DFT results

crystal & symmetry & case & theory & remark & result & measured \\
\hline
iron monosilicide (FeSi) & P2$_1$3 & at the lattice parameters of RuSi & PET-OMat-S (machine-learned potential) & - & bulk modulus 55 GPa & FeSi (B20 cubic, P213): bulk modulus 168 GPa (300 K, high-pressure powder XRD) \\
Cu$_4$Ag$_2$PtNi & P4/mmm & biaxially strained by +1.2% in the (001) plane & PET-OMAD-S (machine-learned potential) & - & strain energy E$_s$ 1.117 meV/atom; direction-averaged in-plane stress σ$_{ip}$ (positive for tension) 1.213 GPa & - \\
InGaSe2 & P-3m1 & - & PBEsol+D3 & - & calculated minimum direct band gap 0.417 eV & - \\
Sn$_2$PbBaO$_6$ & Amm2 & under biaxial strain of +3% in the (001) plane, other dimensions fixed & optB88-vdW & - & strain energy E$_s$ 23.14 meV/atom; direction-averaged in-plane stress σ$_{ip}$ (positive for tension) 7.755 GPa & - \\
MnNiB2P2 & Pm, #6 & - & PET-OMat-S (machine-learned potential) & without LO-TO splitting & highest Γ-point phonon frequency 697 1/cm & - \\
TaZrHfO$_6$ & P$\bar{3}$m1 & P$\bar{3}$m1 site ordering, fraction of unlike pairs = 33% & MACE-MPA-0 (machine-learned potential) & - & bulk modulus 262 GPa & - \\
Ge$_5$SiN$_8$ & F$\bar{4}$3m & +1.5% axial strain in the [111] direction & PBE+D3(BJ) & doubtful & directionally averaged hole effective mass (harmonic mean) 0.724 m_0 & - \\
MgZr$_4$GeC$_2$ & P$\bar{6}$m2 & - & r²SCAN+rVV10 & - & density of electronic states g(E) within roughly 0.2 eV on either side of the Fermi level 0.508 states/eV per atom & - \\
SnGe$_3$C$_4$ & R$\bar{3}$m & - & DFT-r2SCAN & - & average volume per atom 13.4 Å³ per atom & - \\
lanthanum yttrium oxide (LaYO$_3$) & P$\bar{3}$m1 & under biaxial strain of +1% in the (10$\bar{1}$0) plane, other dimensions fixed & DFT-PBE & - & calculated band gap 3.98 eV & - \\
Sn4S3Se5 & Cm & - & r²SCAN+D3(BJ)-ATM & doubtful: it includes the strain energy of another functional's geometry & E$_f$ -0.48 eV atom⁻¹ & - \\
Ga$_8$Se$_7$S & P3m1 & biaxially strained by -3.6% in the (0001) plane & HSE06@PBE & - & calculated minimum direct band gap 2.496 eV & - \\
GaB$_5$As$_6$ & Pmm2 & - & DFT-PBEsol & - & average volume per atom 14.9 Å³ per atom & - \\
Nb$_2$LaKO$_6$ & P4/mmm & - & MACE-MPA-0 (machine-learned potential) & - & minimum optical phonon frequency ω$_{min}$ at the Γ point (imaginary modes negative) -51.53 1/cm & - \\
aluminum nitride (AlN) & - & two-dimensional crystal, -0.8% uniaxial strain along the shortest lattice vector & PBE0@PBE & - & E$_{vac}$ − E$_{VBM}$ 6.62 eV & - \\
SnAgN & P6$_3$mc & - & DFT-PBEsol & doubtful & density of electronic states g(E) within roughly 0.2 eV on either side of the Fermi level 0.045 states/eV per atom & - \\
CaAl2Si2-type Mg$_2$BaAs$_2$ & - & - & DFT-HSE06 & - & calculated band gap 1.68 eV & - \\
Al$_2$InN$_3$ & Cc & - & DFT-PBEsol & - & calculated minimum direct band gap 2.028 eV & - \\
TiGeO$_4$ & F$\bar{4}$3m & - & MACE-MPA-0 (machine-learned potential) & - & average volume per atom 23.1 Å³ per atom & - \\
cadmium chloride (CdCl$_2$) & R$\bar{3}$m & - & PBE+D3(BJ) & - & average volume per atom 25.2 Å³ per atom & volume 24.94 Å³/atom (diffraction) \\
monoclinic WO3 & P21/c & +1.6% uniaxial strain along [001] & SevenNet-0 (machine-learned potential) & doubtful & average volume per atom 14.5 Å³ per atom & unstrained WO3 (P21/c): volume 13.22 Å³/atom (diffraction) \\
BaFI & F$\bar{4}$3m & - & PET-MAD-S 1.6 (machine-learned potential) & - & minimum optical phonon frequency ω$_{min}$ at the Γ point (imaginary modes negative) -46.62 1/cm & - \\
TiW & Pm-3m & +0.5% biaxial strain in the (001) plane & PW91 & - & average volume per atom 16.1 Å³ per atom & - \\
manganese aluminum boride MAB phase & Cmmm & - & DFT-r2SCAN & - & magnetic moment per atom 0.73 Bohr magnetons per atom & - \\
GeSi9C4 & Cm & +1% biaxial strain in the (100) plane & DFT-PBEsol & - & density of electronic states g(E) within roughly 0.4 eV on either side of the Fermi level 0.135 states/eV per atom; strain energy E$_s$ 2.458 meV/atom; direction-averaged in-plane stress σ$_{ip}$ (positive for tension) 2.804 GPa & - \\
SbVSe$_4$ & P$\bar{6}$m2 & +1% axial strain in the [11$\bar{2}$0] direction & DFT-r2SCAN & - & magnetic moment per atom 0.17 Bohr magnetons per atom & - \\
SnGeSi$_2$O$_8$ & P3 & under 8 GPa pressure & rigid-ion Morse (force field) & - & average volume per atom 16.6 Å³ per atom & - \\
zirconium ditelluride (ZrTe$_2$) & Pa$\bar{3}$ & - & DFT (LDA) & - & bulk modulus 75 GPa & - \\
InScSi$_2$O$_7$ & C2 & - & SevenNet-l3i5 (machine-learned potential) & - & E$_f$ -2.70 eV atom⁻¹ & - \\
HgBrI & P$\bar{4}$m2 & - & GW (G0W0 from PBE) & - & calculated band gap 1.66 eV & HgBrI (alloy, Cmc21): band gap 2.7 eV (approximate absorption edge from UV-vis diffuse reflectance) \\
indium (In) & P6/mmm & - & DFT-PBEsol & - & elastic stiffness c44 -9.88 GPa & - \\
mercury telluride (HgTe) & P6$_3$mc & - & PBE+D3 & without LO-TO splitting & highest Γ-point phonon frequency 136 1/cm & HgTe (zinc blende, F-43m): highest zone-centre phonon 116 cm⁻¹ (film, 1.5 K, resonant Raman scattering) \\